compound & space group & case & functional & remark & result & experiment \\
\hline
Fe2LuO4 & R-3m, no. 166 & - & r2SCAN+rVV10 & - & spin moment of Fe 3.54 μB & - \\
YbAs & Fm-3m & - & revPBE+D3 & - & lattice constant a 5.684 Å & a = 5.698 Å (NaCl type) \\
α-calcium silicon nitride & - & - & PBE0 & - & calculated least direct gap 5.50 eV & optical gap 4.5 eV (at an unstated temperature, by diffuse reflectance) \\
Tl3TaS4 & I-43m & on the r2SCAN+rVV10 structure & an optimally tuned hybrid with spin-orbit coupling & - & calculated least direct gap 3.19 eV & band gap 2.6 eV \\
monoclinic lanthanum dititanate & - & - & DFT (PBE) & - & static permittivity 68 & static permittivity 58 \\
iridium disulfide & Pnma, no. 62 & on the r2SCAN structure & HSE06 with spin-orbit coupling & - & calculated least direct gap 1.18 eV & optical gap 0.9 eV (orthorhombic, polycrystal, p-type) \\
calcium iodide & P-3m1, no. 164 & - & DFT (PBE) & - & calculated band gap 3.9 eV & band gap 6.0 eV \\
HoPO4 & I41/amd & - & DFT (PBE) & - & bulk modulus 138 GPa & bulk modulus 152 GPa (zircon, single crystal, 300 K, high-pressure single-crystal XRD) \\
α-GeSe & Pnma & - & DFT (PBEsol) & - & volume 22 Å³ per atom & volume 22.57 Å³/atom (diffraction) \\
Ge3Ti5 & P6_3/mcm, no. 193 & - & HSE06+D3 & - & spin moment of Ti 0.00 μB & - \\
titanium nitride & - & - & DFT (LDA) & without LO-TO splitting & top optical phonon 553 cm⁻¹ & - \\
sodium magnesium fluoride & Pnma, no. 62 & - & r2SCANh & - & volume 11 Å³ per atom & volume 11.16 Å³/atom (100 K, diffraction) \\
alpha-bismuth triborate & - & - & revPBE & it relaxed far from the starting structure & static permittivity 8 & static permittivity 13.8 (α, single crystal, 298 K, component eps33, constant stress) \\
BiO12P3Pb3 & Cc, no. 9 & - & hybrid DFT (HSE06) & - & energy of formation -2.0 eV per atom & - \\
SrMn2As2 & P-3m1 & - & hybrid DFT (HSE06) & in its own antiferromagnetic order & net moment 0.0 μB per atom & - \\
X2-yttrium orthosilicate & C2/c, no. 15 & - & B3LYP & - & energy of formation -3.7 eV per atom & formation enthalpy -2868 kJ/mol (high-temperature drop solution calorimetry) \\
ZnCr2O4 & Fd-3m & - & r2SCANh & - & lattice constant a 8.304 Å & a = 8.32 Å (spinel) \\
uranium diarsenide & P4/nmm, no. 129 & - & vdW-DF2 & - & lattice constant a 4.141 Å; lattice constant c 8.628 Å & a = 3.954, c = 8.116 Å (Cu2Sb type (C38), X-ray powder diffraction) \\
TlTiO(PO4) & Pna21 & - & DFT (PBEsol) & - & electronic permittivity 4.58 & - \\
TiRh & P4/mmm & - & BEEF-vdW & - & spin moment of Ti 0.00 μB & - \\
FeGe3K2Se8 & P2_1, no. 4 & - & r2SCANh & - & volume 30 Å³ per atom & volume 28.22 Å³/atom (153 K, diffraction) \\
β-UO3 & P21 & - & DFT (PBE) & - & energy of formation -3.0 eV per atom & formation enthalpy -3.174 eV/atom (β, 298 K) \\
hexagonal Laves phase Fe2Ta & - & - & vdW-DF3-opt2 & - & volume 13 Å³ per atom & - \\
thorium dioxide & Fm-3m, no. 225 & on the r2SCAN structure & mBJ & - & calculated least direct gap 5.46 eV & band gap 5.75 eV \\
Bi7F11O5 & C2, no. 5 & - & hybrid DFT (HSE06) & it relaxed far from the starting structure & energy of formation -2.0 eV per atom & - \\
Ca(OH)2 & P-3m1 & - & revPBE+D3 & the highest polar mode's & TO phonon at Γ 3719 cm⁻¹ & - \\
orthorhombic yttrium fluoride & Pnma, no. 62 & - & vdW-DF-cx & - & calculated least direct gap 7.94 eV & - \\
MgCu2-type Al2Sc & - & - & BEEF-vdW, with its ensemble's spread & - & energy of formation -0.5 eV per atom & formation enthalpy -141.6 kJ/mol (reaction calorimetry) \\
δ-molybdenum mononitride & P6_3mc, no. 186 & - & vdW-DF-cx & - & volume 10 Å³ per atom & volume 10.01 Å³/atom (diffraction) \\
Ag & Fm-3m & - & MS2 & - & isotropic shear modulus 36.0 GPa; isotropic Young's modulus 98.1 GPa; isotropic Poisson's ratio 0.362; elastic constant C11 144 GPa; elastic constant C12 106 GPa; elastic constant C13 106 GPa & shear modulus 30.3 GPa (fcc), Young's modulus 78 GPa (approximate), Poisson's ratio 0.38 (298 K), C11 122.2 GPa, C12 93.4 GPa (fcc, 298 K) \\
CeNiC2 & Amm2 & - & r2SCANh & - & spin moment of Ce 1.01 μB & ordered moment 0.25 μB (orthorhombic CeNiC2 type, for Ce, neutron diffraction) \\
galaxite (manganese aluminate) & - & - & hybrid DFT (HSE06) & - & isotropic shear modulus 85.7 GPa; isotropic Young's modulus 225 GPa; isotropic Poisson's ratio 0.313; elastic constant C11 275 GPa; elastic constant C12 164 GPa; elastic constant C13 164 GPa & shear modulus 88.7 GPa (single crystal, Brillouin scattering), C11 271.3 GPa (single crystal, Brillouin scattering), C12 164.8 GPa (single crystal, Brillouin scattering) \\